Simulation summary

formula; space group; system; experimental value; theory; remark; result
ordered Bi2S0.5Se0.5Te2; Pm; -; -; LDA; -; average volume per atom 30.4 Å^3/atom
BaSi4O9; C2; -; -; WC; doubtful: it includes the strain energy of another functional's geometry; E_f -2.83 eV atom⁻¹
GeGaSbSe; P3m1; -; -; rVV10; -; "modulus of rigidity (Hill average) 18.34 GPa; VRH-averaged elastic modulus E 46.27 GPa; single-crystal elastic constant C11 80.13 GPa; single-crystal elastic constant C12 20.76 GPa; single-crystal elastic constant C13 21.61 GPa; single-crystal elastic constant C33 31.73 GPa"
HgTe; F-43m; +3% uniaxial strain along [111], other dimensions held; -; Stillinger-Weber (force field); -; "strain energy 6.074 meV/atom; uniaxial tensile stress (negative in compression) 1.902 GPa"
ordered In0.5Al0.5P0.375As0.625; Cm; -; -; r2SCAN; -; electron effective mass 0.11 mₑ
CsCl-type AlPd; -; +1.2% biaxial strain in the (001) plane; -; r2SCAN; doubtful: the k-mesh, or the interpolation on it, may be too coarse; average volume per atom 14.3 Å^3/atom
SnCeO4; P4/mmm; -4.5% biaxial strain in the (001) plane, other dimensions held; -; PBEsol; -; softest optical mode frequency at q = 0 (negative if unstable) -262.3 cm⁻¹
α-Ti; P63/mmc; -0.8% uniaxial strain along [1-100]; unstrained Ti (P63/mmc): volume 17.64 Å³/atom (diffraction); PBEsol; -; average volume per atom 16.7 Å^3/atom